According to r2SCAN, a (110) thin film of TiRu₂Ge (≈8-Å-thick layer) has a density of states within about 0.2 eV of the Fermi level of 0.468 states/eV per atom.
At the PBEsol level, cubic PtCu₃(111) [Pm3̄m, no. 221] (film 8.5 angstroms in thickness) shows a work function of 5.1 eV.
According to OFR2, Sb_{Se} (4-fold site) in tetragonal Np₂Se₅ [P4₂/nmc, no. 137] (10% Sb doping) has a density of states within about 0.4 eV of the Fermi level of 1.161 states/eV per atom, a spin polarisation near the Fermi level of 67.62 %, a net spin moment of the cell of 12.11 μB and a largest spin moment on one atom of 3.331 μB.
At the LDA level, triclinic BaCu₈P₄(100) [P1̄, no. 2] (film 15.1 angstroms in thickness) shows a work function of 4.9 eV.
At the r2SCAN+D3(BJ)-ATM level, a neutral Sn interstitial in K2CdSn [Cmcm] (32-atom cell, from the pure elements) (remark: doubtful: it includes the strain energy of another functional's geometry) shows a formation energy of 1.1 eV.
At the HSE06+D3(BJ) level, monoclinic Hf₄S₇Se [Cm, no. 8] shows a calculated smallest direct gap of 1.778 eV and a hole mass (harmonic mean over directions) of 0.751 m_e.
According to r2SCAN+D3(BJ), a neutral Al vacancy (site 1 of 5) in In2Al5P2As5 [Cm] (42-atom cell, from the pure elements) (remark: doubtful: it includes the strain energy of another functional's geometry) has a formation energy of 4.8 eV.
According to PBEsol, tetragonal Hf₃TaMn₂Au₁₈ [I4mm, no. 107] has a volume of 17 Å³/atom.
According to r2SCAN+D3(BJ)-ATM, rhombohedral Zn₃V₂O₈ [R3̄m, no. 166] has a calculated band gap of 3.0 eV. Experimentally, Zn3V2O8 (Cmce) has a band gap of 2.96 eV (powder, UV-vis absorption edge with integrating sphere).
At the r2SCAN level, Rb2CuAuBr6 [I4/mmm] shows a hole mass (harmonic mean over directions) of 0.260 m_e.
According to r2SCAN, Hg substituting for Au (next to 2 In, 4 Mg and 3 Y) in Mg2Y3Au3In [Cm] (1 in 9) has a lattice constant a of 7.682 Å, a lattice constant b of 13.19 Å, a lattice constant c of 4.056 Å, a mean distance from the doped site to its 9 nearest neighbours of 2.949 Å and a change in volume per atom of 0.726 %.
At the r2SCAN level, Tcᵢ⁰ in monoclinic KTcCl₃ [Cc, no. 9] (40-atom supercell) shows a largest shift of a host atom of 1.515 Å.